First-principles data

At the DFT (PBEsol) level, Pr2O3 [P-3m1, trigonal] (uniaxial strain ε = -0.5% along [0001]) shows an average transverse strain of 0.125 %.

According to DFT (PBE), TiWMo2Si8 [I-4m2] has a density of 6.512 g/cm³, an average nearest-neighbor distance of 2.629 angstrom, a lattice constant a of 4.557 angstrom, a unit cell dimension c of 15.92 angstrom and an avg. NN distance at the Ti site (10 neighbors) of 2.633 angstrom.

At the DFT (PBE) level, ScAlO3 [I4/mcm, tetragonal] (keeping the YAlO3 lattice) shows a computed smallest valence-to-conduction band gap at the same k-point of 2.426 eV.

In experiments on CuInSe2 (I-42d), a = 5.784, c = 11.614 Å (chalcopyrite, 300 K, slightly In-rich, X-ray powder diffraction) and the density is 5.75 g/cm³. At the DFT (PBEsol) level, chalcopyrite CuInSe2 shows a lattice constant a of 5.762 angstrom, a unit cell dimension c of 11.60 angstrom, a density of 5.801 g/cm³, an average nearest-neighbor distance of 2.449 angstrom, a min. Se–1NN distance of 2.393 angstrom and a longest Se bond length in the first coordination shell of 2.619 angstrom.

Measurements on unstrained NiO (rhombohedral, R-3m) find an ordered moment of 2 μB (for Ni, neutron diffraction). At the BLYP level, NiO [R-3m, rhombohedral] (ε_biax = +1% in the (0001) plane) shows a maximum atom-resolved spin moment of 1.336 Bohr magnetons.

At the DFT (PBEsol) level, Ti2SiO6 [C2, monoclinic] shows a computed smallest valence-to-conduction band gap at the same k-point of 3.742 eV.

When BN (hexagonal, AA' stacking, P63/mmc) is measured, the highest zone-centre phonon is 1366 cm⁻¹ (Raman spectroscopy). According to DFT (PBE), w-BN [P63mc] (remark: without LO-TO splitting) has an ω_max(Γ) of 1111 1/cm.

At the DFT-LDA level, LuBiAl2O6 [P4/mmm, tetragonal] shows a V/N of 10 Å^3/atom.

According to DFT (PBEsol), WMo5Cr2N8 [Cm, monoclinic] has a lattice constant a of 9.732 angstrom, a lattice parameter b of 5.613 angstrom, a unit cell dimension c of 5.511 angstrom, a density of 9.706 g/cm³, an average nearest-neighbor distance of 2.076 angstrom and a conventional unit cell angle β of 90.17 °.

According to PBE0, ScInAlN3 [P-3m1, trigonal] (P-3m1 site ordering, fraction of unlike pairs = 17%) has a computed band gap of 2.5 eV.

According to DFT (PBE), HfTaNb2N4 [C2/m, monoclinic] (+2% [100] uniaxial strain, lateral dimensions fixed) has an average nearest-neighbor distance of 2.200 angstrom, a min. N–1NN distance of 2.171 angstrom and a longest N bond length in the first coordination shell of 2.399 angstrom.

According to WC, SnSi2O6 [C2, monoclinic] (at 3 gigapascals) has a hole effective mass (harmonic mean over directions) of 2.696 m_0.

At the PET-OMat-S (machine-learned potential) level, FePt2Co [Pmmm, orthorhombic] shows a V/N of 13 Å^3/atom.

Experimentally, unstrained SiC (3C (zinc blende), F-43m) has a highest zone-centre phonon of 797.5 cm⁻¹ (292 K, FTIR reflectance). According to DFT-LDA, SiC [F-43m, cubic] (keeping the GeC lattice) (remark: without LO-TO splitting) has an ω_max(Γ) of 683 1/cm.

At the r2SCAN meta-GGA level, Pd5IrGeSi2 [Amm2, orthorhombic] shows a density of states N(E) averaged over approximately EF ± 0.2 eV of 0.347 states/eV per atom.

At the DFT (PBE) level, cubic Laves phase ZrW2 ((001) in-plane biaxial strain of -3.6%, no out-of-plane cell relaxation) shows an average nearest-neighbor distance of 2.763 angstrom, a min. W–1NN distance of 2.609 angstrom and a longest W bond length in the first coordination shell of 2.658 angstrom.

At the DFT (PBEsol) level, TaVSe5 [I4mm, tetragonal] (at 8 gigapascals) shows a computed band gap of 0.0 eV.

At the MACE-MPA-0 (machine-learned potential) level, Sn7S2Se5 [R-3m, rhombohedral] shows a lowest q = 0 optical phonon frequency ν_opt (minus sign if imaginary) of 12.70 1/cm.

According to DFT (PBE), TaNbP2 [Imm2, orthorhombic] (ε_biax = -1.6% in the (001) plane) has a strain energy Es of 9.912 meV atom⁻¹ and an average in-plane stress (tensile positive) of -6.061 GPa.

At the DFT (PBEsol) level, thortveitite-type Mg2As2O7 [C2/m] shows a computed band gap of 3.0 eV.

According to r2SCAN meta-GGA, TlCrTaO6 [Ima2, orthorhombic] has a total magnetic moment per atom of 0.0 Bohr magnetons per atom.

At the DFT (PBEsol) level, InCu7O4 [P2/m, monoclinic] (at 8 gigapascals) shows a computed band gap of 0.0 eV.

At the PBEsol+D3 level, HgZn4Se4Te [Imm2] shows an effective mass of electrons of 0.07 m_0.

In the lab, unstrained NbAs (I41md) shows a volume of 17.39 Å³/atom (diffraction). According to TPSS, NbAs [I41md] (+2.4% uniaxial strain along [001]) has a V/N of 18 Å^3/atom.